[DFT-PBEsol] Y4Rh4PbSi3 (I4mm) (remark: without LO-TO splitting): highest optical phonon frequency at Γ = 328 cm-1
[hybrid DFT (HSE06)] orthorhombic NiAl (No. 59): lowest Γ-point phonon frequency excluding acoustic modes (imaginary reported as negative) = 103.7 cm-1
[DFT-PBEsol] rhombohedral NaSr2RbCl6 (No. 146) (remark: without LO-TO splitting): highest optical phonon frequency at Γ = 232 cm-1
[sX-LDA] orthorhombic VClBr3 (No. 31), at 2 GPa: computed band-gap energy = 1.69 eV
[PBEsol+DMFT] orthorhombic Rb2VCl3F (No. 71), +0.8% uniaxial strain along [001] (remark: not the ground state): maximum PM-phase persistent d-shell moment = 2.970 μB, maximum equal-time d-shell moment = 3.021 μB
[DFT-PBEsol] Ag2NiSi (P63/mmc): lowest Γ-point phonon frequency excluding acoustic modes (imaginary reported as negative) = 81.64 cm-1
[hybrid DFT (HSE06)] isoferroplatinum (FePt3), +3% uniaxial strain along [110] (remark: not the ground state): mean density of states in a window of roughly ±0.2 eV centred on EF = 0.350 states/eV per atom, spin polarisation of the electronic states near the Fermi level = -17.86 %, highest spin magnetic moment among all atomic sites = 3.853 μB, strain energy = 10.76 meV/atom, uniaxial stress (+ tensile, − compressive) = 7.019 GPa; vs observed: unstrained FePt3 (Pm-3m): ordered moment 3.3 μB (for Fe, neutron diffraction)
[PET-MAD-S 1.6 (machine-learned potential)] hexagonal ZrRhPt (No. 194): elastic modulus C44 = 35.35 GPa, Hill-averaged Poisson ratio = 0.365, polycrystalline longitudinal sound velocity = 4.351 km s⁻¹, aggregate shear-wave velocity VS = 2.008 km s⁻¹, θD from elastic constants = 264.2 K
[DFT (r2SCAN)] monoclinic Pb2ZnSnSe4 (No. 10): mean density of states in a window of roughly ±0.2 eV centred on EF = 0.051 states/eV per atom
[r²SCAN+D4] triclinic ordered Al0.75Ga0.25Se2 (No. 1) (remark: doubtful: it includes the strain energy of another functional's geometry): mixing energy relative to GaSe2 and AlSe2 in the P-1 structure = 1.313 meV/atom
[DFT-PBEsol] cubic Sc4Sb3Se (No. 221): V/N = 23.3 Å³/atom
[PET-MAD-S 1.6 (machine-learned potential)] monoclinic Cd2Hg2ZnS5 (No. 8) (remark: without LO-TO splitting): highest optical phonon frequency at Γ = 310 cm-1
[PET-OMat-S (machine-learned potential)] GaAl6BN8 (P-4m2), -1% biaxial strain in the (001) plane: strain energy = 2.147 meV/atom, avg. in-plane stress (+ = tension) = -3.471 GPa
[DFT (r2SCAN)] monoclinic CoGe2I6 (No. 12) (remark: doubtful): direction-averaged hole mass mh (harmonic mean) = 0.565 mₑ
[PET-OMAD-S (machine-learned potential)] BaSn2 (Pnma): V/N = 34.8 Å³/atom; vs observed: BaSn2 (P-3m1): volume 34.65 Å³/atom (293 K, diffraction)
[hybrid DFT (HSE06)] tetragonal InGaAl2P4 (No. 82): V/N = 21.7 Å³/atom
[SevenNet-l3i5 (machine-learned potential)] tetragonal LiAg4H5 (No. 87) (remark: without LO-TO splitting): highest optical phonon frequency at Γ = 1216 cm-1
[DFT-PBEsol] cubic LiScRhAs (No. 216): bulk modulus B0 = 126 GPa
[DFT-PBEsol] Ca2MgTe3 (P-3m1): lowest Γ-point phonon frequency excluding acoustic modes (imaginary reported as negative) = 66.57 cm-1, average electronic part of the relative permittivity = 7.413, static refractive index n(0) averaged over directions = 2.723, refractive index difference ne − no = 0.005
[PET-MAD-S 1.6 (machine-learned potential)] Ba2PtI (P21/m): V/N = 36.7 Å³/atom
[HSE12s] TiNiCuAl (F-43m): mean density of states in a window of roughly ±0.2 eV centred on EF = 0.343 states/eV per atom, average vF = 4.530 10⁵ m/s, G_VRH = 72.72 GPa, Young's modulus (Voigt–Reuss–Hill average) = 189.5 GPa, elastic modulus C11 = 214.2 GPa, elastic modulus C12 = 133.2 GPa
[r²SCAN+D3(BJ)] trigonal HfZr2S2Se4 (No. 156), -1.5% biaxial strain in the (0001) plane: lattice parameter a = 3.679 Å, c = 18.35 Å, volumetric mass density = 5.720 g cm⁻³, average distance from each atom to its closest neighbor = 2.614 Å, shortest Hf–neighbor distance in the first coordination shell = 2.538 Å, first-shell Hf bond distance (max.) = 2.665 Å
[r²SCAN-L] rhombohedral ordered ScSb0.5As0.5 (No. 166): mean density of states in a window of roughly ±0.2 eV centred on EF = 0.160 states/eV per atom, average vF = 6.206 10⁵ m/s
[DFT (LDA)] CsCl-type ScCu: mean density of states in a window of roughly ±0.4 eV centred on EF = 0.820 states/eV per atom
[MGGAC] InAl2PAs2 (I-4m2), at 1 GPa: computed band-gap energy = 2.10 eV
[hybrid DFT (HSE06)] cubic CdHe2SnF6 (No. 225): V/N = 14.8 Å³/atom
[DFT (r2SCAN)] monoclinic Ba2CaCdC4O12 (No. 6): lowest Γ-point phonon frequency excluding acoustic modes (imaginary reported as negative) = 57.25 cm-1, average electronic part of the relative permittivity = 2.835, static refractive index n(0) averaged over directions = 1.684
[DFT (r2SCAN)] trigonal PtSi4C4Sn (No. 156), +1% biaxial strain in the (11-20) plane (remark: without LO-TO splitting): highest optical phonon frequency at Γ = 893 cm-1
[DFT (LDA)] tetragonal MnGaGe (No. 129), +2.25% shear strain between [110] and [001]: mean density of states in a window of roughly ±0.2 eV centred on EF = 0.637 states/eV per atom, spin polarisation of the electronic states near the Fermi level = -15.17 %, highest spin magnetic moment among all atomic sites = 2.174 μB, strain energy = 1.712 meV/atom, τ = 1.772 GPa; vs observed: unstrained MnGaGe (Cu2Sb type, P4/nmm): ordered moment 1.66 μB (for Mn, M(I) site)
[optB88-vdW] monoclinic PNO2H6 (No. 12) (remark: without LO-TO splitting): highest optical phonon frequency at Γ = 1922 cm-1
[DFT (r2SCAN)] tetragonal Ta3Cr5 (No. 123): volumetric mass density = 12.03 g cm⁻³, average distance from each atom to its closest neighbor = 2.572 Å, lattice parameter a = 3.011 Å, c = 12.23 Å, Ta-site bond length averaged over the 8 nearest neighbours = 2.663 Å
[WC] NaLiAu2Pb2Te4 (P2), -3% uniaxial strain along [100]: computed smallest direct gap = 1.232 eV